First-principles data

MoNi20Zn2B6 (space group Fm-3m) by DFT (r2SCAN) → theoretical E_g 0.00 eV
PbHfS3 (space group Pnma) by DFT (r2SCAN) → theoretical E_g 1.73 eV
TlBa6Sr6(O2)13 (space group P-1) by hybrid DFT (HSE06) → theoretical E_g 2.31 eV
BiIrS (space group P2_13) by QSGW → theoretical E_g 1.25 eV
luzonite Cu3AsS4 by hybrid DFT (HSE06) → theoretical E_g 0.73 eV [measured: band gap = 1.2 eV]
BeSiP2 (space group Pna2_1) by hybrid DFT (HSE06) → theoretical E_g 1.88 eV
BaIn2Te2 (space group R-3m) by hybrid DFT (HSE06) → theoretical E_g 0.92 eV
Zr2Si2SbTe (space group P4/nmm) by DFT (r2SCAN) → theoretical E_g 0.00 eV
Hf3Ta2Si3B (space group P63/mcm) by DFT (r2SCAN) → theoretical E_g 0.00 eV
LiHg2AlO4 (space group Pma2) by DFT (r2SCAN) → theoretical E_g 2.17 eV
Cs2Ba2Te3 (space group I213) by r2SCAN+rVV10 → theoretical E_g 2.32 eV
CaSnF6 (space group P4_2/mcm) by hybrid DFT (HSE06) → theoretical E_g 7.51 eV
TiNb15Co16Ge12Si4 (space group I-43m) by revTPSS → theoretical E_g 0.00 eV
LiMgCd3InO6 (space group Fdd2) by DFT (r2SCAN) → theoretical E_g 1.31 eV
HgBeTe2 (space group I-42d) by hybrid DFT (HSE06) → theoretical E_g 1.83 eV
CuAl5Te8 (space group C2) by hybrid DFT (HSE06) → theoretical E_g 1.64 eV